When TlOs2O6 (Fd-3m) is calculated with DFT (PBE), the magnetization M is 0.00 μ_B/atom.

When NpIr2Ge2 (I4/mmm) is calculated with DFT (r2SCAN) (remark: the magnetic order is undecided), the maximum local magnetic moment is 3.77 Bohr magnetons, the μ_0M_s is 0.00 T, the magnitude of the spin polarization at the Fermi level is 0.0 % and the min(E_non-FM) − EFM is -1.5 meV per magnetic atom.

We ran DFT (PBE) on cadmium pyroborate (P-1) and found that its magnetization M is 0.00 μ_B/atom.

When ZnTlP (P2_13) is calculated with hybrid DFT (HSE06), the computed E_gap is 1.23 eV.

When LaPCl (P21/c) is calculated with G0W0 from r2SCAN (with r2SCAN's spin-orbit coupling added), the minimum vertical band gap from one-shot GW with spin-orbit coupling is 2.17 eV and the computed energy of the minimum direct gap above Eg in G₀W₀ with SO coupling is 0.58 eV.

When CrF3 (Im-3) is calculated with r2SCAN+U, the ΔHf is -3.03 eV/atom. As measured, CrF3 (R-3c) has a formation enthalpy of -266 kcal/mol (298 K).

When K2CoFeO4 (P2221) is calculated with r2SCAN+U, the V/N is 15.3 Å³/atom.

We ran DFT (r2SCAN) on TiCrGeC (P63mc) and found that its ΔHf is -0.47 eV/atom.

We ran DFT (r2SCAN) on Na2PdC2 (P-3m1) and found that its V/N is 17.9 Å³/atom.

When FeOs2O6 (P4_2/mnm) is calculated with DFT (r2SCAN), the ρ is 9.21 g cm⁻³, the energy above the lowest-energy combination of other phases is -14 meV per atom, the cohesive energy per atom is 5.48 eV/atom and the density of states at the Fermi level is 0.20 per eV per atom.

When TlMnO3 (R-3) is calculated with r2SCAN+U, the V/N is 11.5 Å³/atom.

We ran DFT (PBE) on copper(II) hexafluorotitanate (P-1) and found that its computed min. direct gap is 0.54 eV.

We ran hybrid DFT (HSE06) on beryllium imide (P4/nmm) and found that its computed E_gap is 5.21 eV.

We ran DFT (r2SCAN) on BaGeO2(OH)2 (Fdd2) and found that its V/N is 13.0 Å³/atom.

We ran hybrid DFT (HSE06) on Fe3AlO6 (R3) and found that its computed min. direct gap is 3.47 eV.

When double perovskite barium lutetium tantalate is calculated with G0W0 from r2SCAN, the lowest direct QP gap from one-shot GW starting from r2SCAN is 5.56 eV and the lowest direct bandgap relative to the fundamental bandgap (one-shot GW from r2SCAN) is 0.03 eV.

When CsZn3ScSe5 (R3m) is calculated with DFT (r2SCAN), the ρ is 5.03 g cm⁻³, the energy above the lowest-energy combination of other phases is 42 meV per atom and the cohesive energy per atom is 3.40 eV/atom.

When CaCdB2O5 (Pc) is calculated with r2SCANh, the computed E_gap is 4.71 eV.

When LiMg2MnO4 (P4/mmm) is calculated with r2SCAN+U, the magnetization M is 0.50 μ_B/atom.

We ran DFT (r2SCAN) on BaIr2P2 (I4/mmm) and found that its V/N is 20.0 Å³/atom. When it is measured, the volume is 19.58 Å³/atom (diffraction).

We ran DFT (PBE) on ZrV2N2 (R-3m) and found that its ρ is 6.49 g cm⁻³, its energy above the lowest-energy combination of other phases is 186 meV per atom, its cohesive energy per atom is 6.60 eV/atom and its density of states at the Fermi level is 0.68 per eV per atom.

When P4S5I2 (P1) is calculated with r2SCAN+rVV10, the magnetization M is 0.00 μ_B/atom.

When Si2O3(OH)2 (Ccc2) is calculated with r2SCAN+rVV10, the magnetization M is 0.00 μ_B/atom.

When Ni2BeSi2 (I4/mmm) is calculated with DFT (r2SCAN), the magnetization M is 0.00 μ_B/atom.